Task: estimate the HSE06 result for Ga4Cu2VZr [P4mm, #99].
Answer: atomic volume 15.3 A^3/atom

Task: estimate the r2SCAN result for Ni7PdSi8 [Cm, #8] (-1% biaxial strain parallel to (010)).
Answer: atomic volume 12.2 A^3/atom

Task: estimate the SevenNet-0 (machine-learned potential) result for ScOF [R-3m].
Answer: atomic volume 11.2 A^3/atom
In the lab, ScOF (P21/c) shows a volume of 11.46 Å³/atom (diffraction).

Q: What does r2SCAN give for V2ZrN [Cmmm, #65]?
A: The atomic volume is 13.4 A^3/atom.